Hf2Zr3N4 (space group P-3m1), at 12 GPa by PBEsol (remark: doubtful) → density of electronic states g(E) within roughly 0.2 eV on either side of the Fermi level 0.451 states/eV per atom
YbCd2P2 (space group P-3m1, No. 164) by PBEsol → formation energy per atom -0.59 eV atom⁻¹
RbNa5As2 (space group Immm) by WC → V/N 31.7 A^3/atom
Sb6WO12 (space group R-3, No. 148) by PBEsol → V/N 15.2 A^3/atom
V4Zn4Co (space group I4/mmm), on the lattice of V4CoNi4 by r2SCAN → mean distance to the closest neighbouring atom 2.488 angstrom, average of the 12 shortest interatomic distances from the Zn site 2.536 angstrom
IrMoO5 (space group Amm2, No. 38) by PBEsol → calculated VBM–CBM gap 0.00 eV
TaPt3Se6Te2 (space group P3m1, No. 156) by HSE06+D3(BJ) → density of electronic states g(E) within roughly 0.4 eV on either side of the Fermi level 0.290 states/eV per atom
gamma′-Ni3Al (space group Pm-3m) by r2SCAN → density of electronic states g(E) within roughly 0.2 eV on either side of the Fermi level 0.584 states/eV per atom, Fermi velocity averaged over the Fermi surface 3.128 10⁵ m/s, spin polarization near EF -64.67 %, maximum atom-resolved spin moment 0.328 Bohr magnetons [experiment: ordered moment = 0.075 μB (cubic Cu3Au type (L1_2), for Ni, magnetisation)]
Ca2HfSnPN3 (space group Pm) by PBEsol → density of electronic states g(E) within roughly 0.2 eV on either side of the Fermi level 0.043 states/eV per atom
NbVInC (space group P-3m1, No. 164) by mBEEF → formation energy per atom -0.43 eV atom⁻¹
TiRh (space group P4/mmm, No. 123) by HSE06 → V/N 14.6 A^3/atom [experiment: volume = 14.95 Å³/atom (diffraction)]
LiMnBi (space group P4/nmm, No. 129), on the lattice of LiMnSb by HSE06 → calculated VBM–CBM gap 0.00 eV
CrAu3 (space group I4/mmm, No. 139) by HSE06 → magnetic moment 0.00 μB/atom
YNi2B2 (space group Fddd, No. 70), +1% uniaxial strain along [001] by HSE06 → density of electronic states g(E) within roughly 0.2 eV on either side of the Fermi level 0.360 states/eV per atom, ΔE vs. the undeformed cell 0.535 meV/atom, uniaxial tensile stress (negative in compression) 1.337 GPa
TiSn3S6Se2 (space group R-3m, No. 166) by PBEsol → V/N 23.1 A^3/atom
Ni8Mg (space group I4/mmm, No. 139) by SCAN+rVV10 → magnetic moment 0.54 μB/atom